Computed values

1. CsCl-type CaPd (space group Pm-3m), (221) surface: r2SCAN+rVV10 surface energy γ 1.04 J m-2
2. rubidium zinc fluoride (Rb$_2$Zn$_3$F$_8$) (space group R$\bar{3}$m, no. 166), (11$\bar{2}$0) facet: r2SCAN+rVV10 (remark: perhaps lowered by a distortion) surface energy γ 0.45 J m-2
3. CdSnSbP (space group Cc, no. 9), Ga$_{\mathrm{Sn}}$ center: the study of a defect (r2SCAN+rVV10, against HSE06's band edges) defect formation energy (DFE) with E$_F$ at the center of the band gap, under defect-favoring growth conditions 0.54 eV
4. Ca$_3$ZnNi$_4$(SO$_4$)$_8$ (space group C2/m, no. 12): r2SCAN+U mean atomic volume 11.8 A^3/atom
5. thallium tantalum selenide (Tl$_3$TaSe$_4$) (space group I$\bar{4}$3m, no. 217): r2SCAN+rVV10 calculated density 7.55 g cm⁻³, ΔE vs. competing phases -40 meV atom⁻¹, E$_{coh}$ per atom 3.95 eV per atom
6. double perovskite Ca$_2$ScSbO$_6$: r2SCAN+rVV10 calculated density 4.72 g cm⁻³, ΔE vs. competing phases -58 meV atom⁻¹, E$_{coh}$ per atom 5.89 eV per atom
7. ZrTiPd intermetallic (space group Amm2, no. 38): DFT-r2SCAN mean atomic volume 18.1 A^3/atom
8. cobalt boride (CoB) (space group Cmcm, no. 63), (111) facet, NSP calculation: DFT-r2SCAN surface energy γ 2.27 J m-2
9. CuPtSbS$_2$ (space group Pnma, no. 62), (001) facet: r2SCAN+rVV10 work function φ 5.10 eV
10. magnesium chloride (MgCl$_4$) (space group R$\bar{3}$m, no. 166): DFT-HSE06 calculated bandgap 3.49 eV
11. Ti$_3$SiN (space group Cmcm, no. 63): the RPA on formation and cohesion (on r2SCAN's orbitals) (remark: from hcp Ti) energy of formation from the elements within the RPA -1.17 eV per atom
12. V$_4$S$_9$Br$_4$ (space group P4/nmm, no. 129): DFT-r2SCAN mean atomic volume 26.1 A^3/atom
13. CuHg2GaSe4 (space group I-42m), (101) surface: DFT-r2SCAN surface energy γ 0.27 J m-2
14. Pd$_4$Ag$_5$ intermetallic (space group I4/mmm, no. 139): DFT-r2SCAN calculated density 11.04 g cm⁻³, ΔE vs. competing phases 5 meV atom⁻¹, E$_{coh}$ per atom 3.49 eV per atom, DOS(E$_F$) 0.29 per eV per atom
15. calcium bismuth oxide (Ca$_2$Bi$_2$O$_5$) (space group P$\bar{1}$, no. 2): r2SCAN+U, scaled to measurement Mn²⁺ emission energy (r2SCAN+U) 1.76 eV
16. manganese vanadium oxide (Mn$_5$V$_4$O$_{12}$) (space group C2/c, no. 15): r2SCAN+U mean atomic volume 11.3 A^3/atom
17. PrGa$_2$Al$_2$ intermetallic (space group I4/mmm, no. 139): DFT-r2SCAN (remark: 4f moments left out) net magnetic moment μ 0.00 μB/atom
18. zirconium aluminum nitride (Zr$_4$AlN$_2$) (space group Cmcm, no. 63): r2SCAN+rVV10 net magnetic moment μ 0.00 μB/atom
19. Na3BN2 (space group P21/c), (10-2) surface: r2SCAN+rVV10 surface energy γ 0.67 J m-2
20. ZnMnSi$_2$O$_6$ (space group C2/c, no. 15): r2SCANh net magnetic moment μ 0.00 μB/atom
21. vanadium ruthenium silicide (V$_2$Ru$_3$Si) (space group Cmmm, no. 65), (100) facet: DFT-r2SCAN surface energy γ 2.41 J m-2
22. Cu2ZnIn2S5 (space group Cm), neutral Cu vacancy: DFT-r2SCAN change in total cell magnetization due to one vacancy 0.11 Bohr magnetons
23. platinum indium antimonide (Pt$_3$In$_2$Sb) (space group Cmcm, no. 63): r2SCAN+rVV10 shear modulus μ 43 GPa, Young's modulus (Y) 117 GPa
24. La4Sb3 (space group I-43d), (310) surface: DFT-PBEsol surface energy γ 0.93 J m-2
25. Fe$_2$Al$_3$ intermetallic (space group I4/mmm, no. 139), (001) facet, sites: 1: RPA, on RPBE's structures RPA adsorption energy of H -0.09 eV
26. scandium iridium oxide (Sc$_3$IrO$_6$) (space group R$\bar{3}$, no. 148): r2SCAN, harmonic lowest optical phonon frequency ω$_{opt}$(Γ) in r2SCAN (< 0 if imaginary) 121 cm-1, maximum Γ-point phonon frequency ω$_{max}$ (r²SCAN, no non-analytic term correction) 676 cm-1, r2SCAN frequency of the softest cell-doubling mode (imaginary shown as negative) 80 cm-1, phonon ω$_{min}$ (r2SCAN, negative if imaginary, else 0) 0 cm-1, max. phonon freq. (r2SCAN) 698 cm-1, r²SCAN mean phonon frequency 372 cm-1
27. lutetium yttrium indium oxide (Lu$_6$YIn$_5$O$_{18}$) (space group Cm, no. 8): r2SCANh net magnetic moment μ 0.00 μB/atom
28. Ca$_5$Rh$_2$ intermetallic (space group C2/c, no. 15): DFT-r2SCAN K$_0$ 37 GPa
29. chromium arsenide (CrAs) (space group P6$_3$/mmc, no. 194), (10$\bar{1}$0) facet: DFT-r2SCAN surface energy γ 1.39 J m-2
30. cubic Ag$_2$O: DFT-r2SCAN mean atomic volume 17.9 A^3/atom [measured: volume 17.98 Å³/atom (diffraction)]
31. tantalum nitride (Ta$_3$N$_5$) (space group Cmcm, no. 63): DFT-HSE06 calculated E$_g$^dir 2.48 eV, calculated band gap in the presence of spin-orbit coupling 2.27 eV
32. Cu$_2$CdSnSe$_2$S$_2$ (space group C2, no. 5): DFT-HSE06 calculated bandgap 0.86 eV